Calculated properties

| compound | symmetry | system | measured | functional | remark | result |
|---|---|---|---|---|---|---|
| monoclinic BaCaFeN2 | #12 | - | - | PET-OMat-S (machine-learned potential) | without LO-TO splitting | highest-frequency Γ mode without LO–TO splitting 629 cm-1 |
| C4H6N4O4 | R-3 | at 6 GPa | C4H6N4O4 (R-3) at ambient pressure: a = 23.093, c = 6.603 Å (293 K, diffraction) | r2SCAN+D3(BJ) | - | a 22.41 Å; unit-cell edge length c 5.636 Å; D_calc 2.124 g/cm3; average nearest-neighbor distance 1.121 Å; min. O–1NN distance 1.033 Å; distance from O to its farthest first-shell neighbor 1.257 Å |
| rhombohedral Bi2CdK2Rb2 | #166 | +2% isotropic strain within the (10-10) plane | - | hybrid DFT (HSE06) | - | calculated min. direct gap 0.842 eV |
| ZrCu2Sn | P63/mmc | -3.6% biaxial strain in the (0001) plane | - | DFT (LDA) | - | DOS within ~0.2 eV of EF 0.184 states/eV per atom |
| monoclinic C7H5ClO2 | #4 | - | - | HSE06+D3 | - | D_calc 1.611 g/cm3; average nearest-neighbor distance 1.173 Å; a 3.904 Å; b-axis lattice constant 6.072 Å; unit-cell edge length c 13.62 Å; ∠(a, c) of the conventional cell 88.81 deg |
| InNbPt2 | P4/mmm | - | - | DFT (LDA) | - | DOS within ~0.2 eV of EF 0.710 states/eV per atom |
| monoclinic AlBGa4P4Sb2 | #8 | at the lattice parameters of Ga4AlBAs4Sb2 | - | DFT (r2SCAN) | - | mh* (harmonic average over directions) 0.158 m_0 |
| NaAcFeH6 | P3m1 | - | - | DFT (r2SCAN) | - | volume per atom 10.4 Å^3/atom |
| tetragonal MoO12W3 | #107 | +2.4% uniaxial deformation along [100] | - | evGW0@r2SCAN | - | calculated energy band gap 1.10 eV |
| orthorhombic BLuPRu2 | #63 | - | - | MACE-MPA-0 (machine-learned potential) | - | K0 184 GPa |
| FIPb | - | 2D sheet, uniaxially strained in-plane by +2%, normal to a shortest lattice vector | - | GW (G₀W₀@r2SCAN) | - | calculated energy band gap 3.94 eV |
| monoclinic CuLi2S4Sb | #7 | - | - | Hartree-Fock | - | median ħω of optical transitions 14.21 eV |